Calculated properties

Q: What does BLYP give for alpha-GeS (remark: it relaxed far from the starting structure)?
A: The static permittivity is 5.5.
In the lab, it shows a static permittivity of 25.1 (along c).

Q: What does HISS give for orthorhombic Cd<sub>4</sub>P<sub>2</sub>I<sub>3</sub> (space group Pbca) (geometry optimized at the r²SCAN+rVV10 level)?
A: The calculated least direct gap is 2.76 eV.

Task: estimate the PET-OMat (a learned potential that was trained on PBE), at its own relaxed structure and not DFT's result for Mn<sub>2</sub>Sc Laves phase.
Answer: energy of formation -0.13 eV/atom

Task: estimate the r2SCAN+D4 result for orthorhombic CdEuGeS<sub>4</sub> (space group Ama2) (remark: in its own antiferromagnetic order).
Answer: net moment 0.00 μB/atom

Task: estimate the rVV10 result for scheelite-type CaMoO4 (space group I41/a).
Answer: elastic constant C33 129 GPa, elastic constant C44 36.1 GPa and elastic constant C66 44.4 GPa
Experimentally, it has a C33 of 126 GPa (single crystal, 293 K), a C44 of 36.74 GPa (tetragonal, single crystal, 298 K) and a C66 of 46.1 GPa (single crystal, 293 K).

Task: estimate the PBE+D3 result for CdCl2-type NiI<sub>2</sub>.
Answer: lattice constant a 3.903 Å and lattice constant c 18.812 Å
Experiment gives NiI2 (R-3m) a = 3.927 Å (CdCl2 type).

Task: estimate the HSE06+D3 result for perovskite MnEuO<sub>3</sub>.
Answer: lattice constant a 5.824 Å, lattice constant b 7.372 Å and lattice constant c 5.318 Å
Measurements on it find a = 5.866, b = 7.448, c = 5.34 Å (diffraction, on the paper's own axes).

Task: estimate the PBE0 result for chalcopyrite AgGaS2 (space group I-42d) (on the r2SCAN structure).
Answer: calculated least direct gap 2.91 eV
In experiments on it, the band gap is 2.69 eV (chalcopyrite, 300 K, direct).

Task: estimate the SCAN result for wittichenite Cu<sub>3</sub>BiS<sub>3</sub>.
Answer: energy of formation -0.24 eV/atom
Experimentally, it has a formation enthalpy of -209.9 kJ/mol (powder, 298 K, EMF with solid electrolyte).

Q: What does DFT-PBEsol give for rock salt CaSe (space group Fm-3m)?
A: The TO phonon at Γ is 182 cm⁻¹.
When it is measured, the zone-centre TO phonon is 168 cm⁻¹.

Q: What does r2SCAN+rVV10 give for orthorhombic KInTe<sub>2</sub>O<sub>6</sub> (space group Pnma)?
A: The cohesive energy is 4.11 eV per atom.

Q: What does r2SCANh give for cubic Ba<sub>4</sub>NaSb<sub>3</sub>O<sub>12</sub> (space group Im-3m)?
A: The calculated band gap is 3.54 eV.

Task: estimate the DFT-PBEsol result for Cs2ZnGe3Se8 (space group P212121).
Answer: volume 29.9 Å³/atom
Measurements on Cs2ZnGe3Se8 (P212121) find a volume of 30.14 Å³/atom (293 K, diffraction).

Task: estimate the r2SCANh result for orthorhombic V<sub>4</sub>Ag<sub>11</sub>KO<sub>16</sub> (space group Pbca).
Answer: volume 14.4 Å³/atom

Q: What does DFT-PBEsol give for chalcopyrite InCuSe<sub>2</sub> (space group I-42d)?
A: The elastic constant C33 is 81.7 GPa, the elastic constant C44 is 32.4 GPa and the elastic constant C66 is 32.1 GPa.

Q: What does DFT-PBE give for orthorhombic Al<sub>2</sub>BeO<sub>4</sub> (space group Pnma)?
A: The electronic permittivity is 3.18.